Computed values

[GGA-PBEsol] Sc9Al3N2 in P-3m1, +1.5% biaxial strain in the (0001) plane: density of states within about 0.4 eV of the Fermi level = 0.774 states/eV per atom, energy relative to the unstrained cell = 5.267 meV/atom, mean in-plane stress, positive in tension = 3.095 GPa
[MACE-MPA-0 (machine-learned potential)] Cu₅In₄Pt in P3m1 (remark: without LO-TO splitting): highest zone-center phonon = 229 cm-1
[HSE] ζ-Ta4C3 in R-3m: density of states within about 0.2 eV of the Fermi level = 0.179 states/eV per atom
[r²SCAN] C₄Si₃Zr in Amm2: calculated smallest direct gap = 1.970 eV
[AM05] Mg₇Pd₃ in Im-3m (remark: doubtful: it includes the strain energy of another functional's geometry): formation energy = -0.34 eV/atom
[mTASK] CuPN2 in I-42d: electron effective mass = 0.37 m_e
[MACE-MPA-0 (machine-learned potential)] Al₆CoCu₂Pt in P3m1: formation energy = -0.50 eV/atom
[GGA-PBEsol] famatinite-type Cu₃SbSe₄, -1% uniaxial deformation along [001]: volume = 22.0 Å³/atom [measured: unstrained Cu3SbSe4 (I-42m): volume = 22.59 Å³/atom (diffraction)]
[GGA-PBEsol] AlMg₆Zn in P4/mmm: calculated band gap = 0.00 eV
[optB88-vdW] Ba2PtCu in R3m, -2.25% biaxial strain in the (0001) plane, other dimensions held: density of states within about 0.2 eV of the Fermi level = 0.930 states/eV per atom, mean Fermi velocity = 2.991 10⁵ m/s, energy relative to the unstrained cell = 9.443 meV/atom, mean in-plane stress, positive in tension = -1.830 GPa
[GGA-PBEsol] AsBeK₄P in R3m: volume = 32.5 Å³/atom
[PET-MAD-S 1.6 (machine-learned potential)] A15 Mo3Pt in Pm-3n, at 10 GPa: volume = 14.8 Å³/atom [measured: Mo3Pt (Pm-3n) at ambient pressure: volume = 15.50 Å³/atom (diffraction)]
[r²SCAN] Ba₅O₁₄SrTi₄ in Amm2, under an applied pressure of 1.5 GPa (remark: doubtful): hole mass (harmonic mean over directions) = 1.418 m_e
[MACE-MPA-0 (machine-learned potential)] Al₂C₃Ti₅ in R-3m: volume = 13.2 Å³/atom
[MS-PBEl] GaTi₃ in I4/mmm: density of states within about 0.2 eV of the Fermi level = 0.876 states/eV per atom, mean Fermi velocity = 2.631 10⁵ m/s
[r²SCAN] S₃Sb₂ in R-3c: formation energy = -0.22 eV/atom [measured: S3Sb2 (amorphous, orange): formation enthalpy = -0.313 eV/atom]
[DD-PBE0] C₁₈H₁₀Cl₂ in P-1: calculated band gap = 2.52 eV
[HISS] V3Al in P63/mmc: calculated band gap = 0.00 eV [measured: V3Al (phase not stated): band gap = 0 eV (a metal, no gap)]
[r²SCAN] Ba₂FePtZn₆ in Fm-3m: lattice constant a = 9.620 Å, density = 6.848 g/cm³, mean distance to the nearest neighbour = 2.549 Å, shortest distance from Pt to its first shell of neighbours = 2.498 Å, longest distance from Pt to its first shell of neighbours = 2.498 Å
[r²SCAN] MnNSSc in P4/mmm: formation energy = -1.27 eV/atom
[PET-MAD-S 1.6 (machine-learned potential)] Cd₄Cu₃ in I4/mmm: shear modulus (Hill average) = 21.13 GPa, Young's modulus (Hill average) = 58.38 GPa, elastic constant C11 = 100.1 GPa, elastic constant C12 = 80.05 GPa, elastic constant C13 = 74.85 GPa, elastic constant C33 = 86.65 GPa
[r²SCAN] AuCu₃S₂ in R32: electron effective mass = 0.60 m_e
[GGA-PBEsol] AlB₄Mn₂W in Pmmm: density of states within about 0.2 eV of the Fermi level = 0.447 states/eV per atom, spin polarisation near the Fermi level = 20.04 %, shear modulus (Hill average) = 160.5 GPa, Young's modulus (Hill average) = 394.6 GPa, largest spin moment on one atom = 1.136 μB, Poisson's ratio (Hill average) = 0.230
[vdW-DF3-opt2] C₁₈H₁₀S₂ in P2₁/c: formation energy = 0.02 eV/atom